Calculated properties

crystal  symmetry  system  method  remark  volume [A^3/atom]  observed
silica (SiO2)  Cc  +1.5% biaxial strain parallel to (001)  HSE06  -  16.1  unstrained SiO2 (Cc): volume = 14.65 Å³/atom (diffraction)
BAl4NAs4  Imm2  -  SevenNet-0 (machine-learned potential)  -  18.7  -
SrNiRuGe2  I-4m2  +1.6% biaxial strain in the (100) plane  r2SCAN-L  -  19.1  -
ordered Mg0.5Zn0.5S  Pm  -  PET-OMAD-S (machine-learned potential)  -  20.8  -
ordered CuS0.5Te0.5  R3m  P = 1.5 GPa  r2SCAN  -  20.2  -
Ba3SnS4  Pmm2  -  GAM  -  32.8  -
wurtzite cadmium telluride  P63mc  -  Stillinger-Weber (force field)  -  34.0  CdTe (F-43m): volume = 34.01 Å³/atom (diffraction)
ZrPdAuTl  F-43m  -  PET-OMat-S (machine-learned potential)  -  19.5  -
ZrIrNiSn  R3m  +1.2% strain applied along the [11-20] axis  PET-MAD-S 1.6 (machine-learned potential)  -  16.7  -
Na2CaMnP2O8  P-3m1  -  HSE06  -  11.8  -
copper (Cu)  -  -1.5% strain applied along the [001] axis  r2SCAN  -  11.4  unstrained Cu (Fm-3m): volume = 11.81 Å³/atom (diffraction)
Hf2Zr2Se7Te  Cm  -1% strain applied along the [001] axis  rVV10  -  26.5  -
RuIr3O8  Immm  -1% biaxial strain in the (100) plane  PBEsol  -  10.4  -
C2F6Se  P21/m  P = 1.5 GPa  r2SCAN+D3(BJ)  doubtful: two programs disagree under rev-vdW-DF2  12.6  -
YSn3  P4/mmm  -  HSE06  -  25.8  -
CoCu5Pd3  Imm2  at 20 GPa  PBEsol  -  11.4  -
Ti2WPt3  P3m1  P = 12 GPa  EAM (force field)  -  15.2  -
TiSi2O6  C2  +3.6% strain applied along the [010] axis  LDA  -  14.2  -
La2YIn3S6  C2/m  +1.5% biaxial strain in the (010) plane  PET-OMat-S (machine-learned potential)  -  28.7  -
Ni3In2  P-3m1  -  MACE-MPA-0 (machine-learned potential)  -  16.0  -
Zn2Pb2GeO8  C2/m  -  LDA  -  12.3  -
Ti3TaC3  Cmcm  -  HSE06  -  11.5  -
GeSi8C  R3m  -1.5% strain applied along the [11-20] axis  PBEsol  -  18.2  -
In5N3PAs  R3m  -  PBEsol  -  19.5  -
LaAg5Se4  C2/m  +0.8% biaxial strain in the (100) plane  r2SCAN  -  24.8  -
HfSnS4  P-4m2  -  PBEsol  -  22.6  -
oP10-iron tetraboride  -  -  r2SCAN  -  7.1  volume = 7.28 Å³/atom (diffraction)
germanium disulfide (GeS2)  P42/nmc  +2% strain applied along the [001] axis  HSE06+D3  -  23.5  unstrained GeS2 (I-42d): volume = 22.88 Å³/atom (diffraction)
C7H9N  Fdd2  at 1 GPa  rVV10  -  8.3  C7H9N (Fdd2) at ambient pressure: volume = 9.48 Å³/atom (120 K, diffraction)
RhCo3Ni2Ga6  I4/mmm  -  r2SCAN  -  12.2  -
FePd4Ni4  C2/m  -  r2SCAN  -  12.8  -
CdSnS2  Pmmm  -  r2SCAN  -  22.5  -